* Ti3Ag [Pm-3m], (111) surface, 11.7 Å film: LDA computed band gap Eg 0.00 eV
* Y2AlGaO6 [R3]: PBE0@PBE computed band gap Eg 7.52 eV
* SnSiO4 [Cmmm]: r2SCAN+rVV10 computed band gap Eg 2.47 eV
* LaAuAl3 [I4mm], (100)-oriented surface, 6.6 Å film: PBEsol computed band gap Eg 0.00 eV [lab value: bulk LaAuAl3 (I4mm): band gap 0 eV (a metal, no gap)]
* Al2PAs [P1]: HSE06 computed band gap Eg 2.13 eV
* O'3-NaNiO2 [C2/m], (100) surface, 10.1 Å film: r2SCAN computed band gap Eg 0.25 eV
* cubic K2SiF6 [Fm-3m], (110)-oriented surface, 8.6 Å film: r2SCAN+D4 computed band gap Eg 7.86 eV [lab value: bulk K2SiF6 (Fm-3m): optical gap 9.6 eV (powder, 7.3 K, exciton peak in synchrotron VUV luminescence excitation spectrum)]
* CdZn3O4 [P3m1], (11-20) surface, 4.9 Å film: HSE06@PBE computed band gap Eg 2.88 eV [lab value: CdZn3O4 (alloy, P63mc): band gap 2.46 eV (film, near-band-edge luminescence)]
* Ga2Se3 [P6122], (0001)-oriented surface, 12.8 Å film: GLLB-SC computed band gap Eg 2.06 eV [lab value: bulk Ga2Se3 (β, Cc): band gap 2.04 eV (77 K, indirect, electroabsorption)]
* greenockite (CdS): PBE0@PBE computed band gap Eg 2.83 eV [lab value: band gap 2.42 eV]
* Cs2O [R-3m], (11-20)-oriented surface, 12.8 Å film: PBE0@PBE computed band gap Eg 2.53 eV [lab value: Cs2O (R-3m): band gap 2.1 eV (n-type, approximate)]
* AlN [F-43m], (110)-oriented surface, 6.2 Å film: HSE06@PBE computed band gap Eg 3.77 eV [lab value: bulk AlN (zinc blende, F-43m): band gap 5.34 eV (indirect)]